## Ba2Sr7 (space group P-3m1), (0001) facet, film thickness 12.3 Å
HSE06 results
theoretical energy gap: 0.00 eV

## W2C (space group P-31m), (11-20) facet, film thickness 10.4 Å
HSE06 results
theoretical energy gap: 0.00 eV
observed: bulk W2C (hexagonal): band gap = 0 eV (a metal, no gap)

## La5NS4 (space group R-3m), (010) facet, film thickness 7.9 Å
HISS results
theoretical energy gap: 0.00 eV

## AuCu4 (space group Immm), (010) surface, 5.3 Å film
r2SCAN+D4 results
theoretical energy gap: 0.00 eV

## TiNiAl2, (001) film, about 12 Å thick (on the ordered crystal's own axes), with Cu for the outermost Al
HSE06 results
theoretical energy gap: 0.00 eV

## Sc3Ni2Ga (space group P4/mmm), (110) surface, 4.5 Å film
PBEsol results
theoretical energy gap: 0.00 eV

## VMo2CrN4 (space group P-6m2)
PBEsol+DMFT results
theoretical energy gap: 0.00 eV

## Zr4TeSSe6 (space group Pm)
r2SCAN0 results
theoretical energy gap: 1.24 eV

## K2Ti2O5 (space group C2/m), (010) facet, film thickness 5.7 Å
HSE06 results
theoretical energy gap: 5.13 eV

## SrIn2P2 (space group C2/m)
r2SCAN+D3(BJ) results
theoretical energy gap: 0.63 eV

## ZrMnPt2 (space group I-4m2), (100) facet, film thickness 5.9 Å
PBEsol results
theoretical energy gap: 0.00 eV

## ScZrSe (space group P4/nmm), (101) facet, film thickness 10.4 Å
PBEsol results
theoretical energy gap: 0.00 eV

## Hf2GaN (space group R-3m), (11-20) surface, 6.4 Å film
HSE06 results
theoretical energy gap: 0.00 eV

## Fe2Co2Pd4AsP3 (space group Fmm2)
HSE06 results
theoretical energy gap: 0.00 eV

## ZnAlPS, film, in (11-20) orientation,, ≈13-Å-thick layer with the outermost P substituted by Sb, indices in the ordered crystal's lattice basis
r2SCAN results
theoretical energy gap: 1.91 eV

## Y2PdGa (space group P4/mmm), (110) facet, film thickness 12.4 Å
HISS results
theoretical energy gap: 0.00 eV

## Sc5SiSe4, (100) film, about 9 Å thick ({310} on the underlying cubic axes)
HSE06 results
theoretical energy gap: 0.00 eV

## RbKNaSb (space group F-43m)
HSE06 results
theoretical energy gap: 1.27 eV

## FeBiO4 (space group Cmmm)
HSE12 results
remark: doubtful
theoretical energy gap: 1.79 eV

## Ba2CrO3F (space group P4/nmm), (100) facet, film thickness 5.9 Å
PBEsol+DMFT results
theoretical energy gap: 1.59 eV

## Pd2In (space group Pnma)
r2SCAN results
theoretical energy gap: 0.00 eV

## wolframite-type MgMoO4, (001) facet, film thickness 4.9 Å
HSE06 results
theoretical energy gap: 5.41 eV
observed: MgMoO4 (C2/m): optical gap = 4.97 eV (the energy at which the edge's Urbach tails converge, from 100 to 500 K, by optical absorption, on a single crystal)

## rutile MgF2 (space group P42/mnm), (110) surface, 13.1 Å film
HSE12 results
theoretical energy gap: 8.83 eV
observed: bulk MgF2 (P42/mnm): band gap = 12.4 eV (reflectance)

## Cr2Mn, film, in (0001) orientation,, ≈12-Å-thick layer, film plane {111} in the underlying cubic frame, outermost Cr exchanged for V
MS1 results
theoretical energy gap: 0.00 eV

## Co8C3N (space group C2/m)
OFR2 results
theoretical energy gap: 0.00 eV

## ZrTiAu2In4 (space group Cmmm)
LDA results
theoretical energy gap: 0.00 eV

## Nb2Co2In (space group P4/mbm)
r2SCAN-L results
theoretical energy gap: 0.00 eV

## CrSb3S8 (space group R-3m)
HSE03 results
theoretical energy gap: 0.00 eV

## Y4HfN5 (space group I4/m), (110) facet, film thickness 21.3 Å
HSE12s results
theoretical energy gap: 0.00 eV

## Pt5Cu6Zn (space group Immm), (001) facet, film thickness 5.7 Å
PBEsol results
theoretical energy gap: 0.00 eV

## Cu4Zn2Si2Te7Se (space group P1)
r2SCAN results
remark: doubtful: the gap is so narrow that the bands may be crossed or inverted
theoretical energy gap: 0.13 eV

## Zr4CN3 (space group P-3m1), (11-20) facet, film thickness 6.4 Å
HSE06 results
theoretical energy gap: 0.00 eV